| Compound | Symmetry | Case | Theory | Result | experimental value |
|---|---|---|---|---|---|
| Rh3CaB2 | No. 191 | - | r²SCAN | calculated density 7.89 g/cm3; energy above the convex hull of competing phases -10 meV per atom; cohesion energy 5.82 eV atom⁻¹; DOS at EF 0.18 per eV per atom | - |
| IrBe | P213 | - | GGA-PBE | net magnetization 0.00 μ_B/atom | - |
| FeLu3O6 | No. 38 | - | r²SCAN | calculated bandgap 2.08 eV | - |
| irarsite (IrAsS) | P213 | - | vdW-DF3-opt2 | atomic volume 16.4 Å³ per atom | - |
| Co2CsF7 | No. 123 | - | r2SCAN+U | atomic volume 15.3 Å³ per atom | - |
| GdCoN6H12 | No. 148 | - | r2SCAN+rVV10 | formation enthalpy -0.43 eV atom⁻¹ | - |
| OsK2Br6 | No. 12 | - | r²SCAN | atomic volume 31.1 Å³ per atom | OsK2Br6 (Fm-3m): volume = 30.35 Å³/atom (diffraction) |
| CuYbSb | No. 194 | - | r²SCAN | atomic volume 22.3 Å³ per atom | - |
| CoRe2B2 | No. 71 | - | r²SCAN | shear modulus G 173 GPa; Young's modulus (Y) 450 GPa | - |
| CdAu5Gd | No. 119 | - | r²SCAN | largest site-resolved magnetic moment 7.10 μB; saturation magnetization 0.61 T; Fermi-level spin polarization magnitude 8 %; energetic preference for ferromagnetism over the lowest-lying alternative ordering 2 meV per magnetic atom | - |
| spinel Cr2HgS4 | - | - | GGA-PBE | calculated density 5.22 g/cm3; energy above the convex hull of competing phases -1 meV per atom; cohesion energy 3.53 eV atom⁻¹ | density = 5.32 g/cm³ (spinel) |
| RbOH·2H2O | No. 99 | compare: elements | LDA | LDA equilibrium volume 8.85 Å³ per atom; E_f (LDA) -1.428 eV atom⁻¹ | RbOH(H2O)2 (phase not stated): formation enthalpy = -250.8 kcal/mol, or -1.208 eV/atom (298 K) |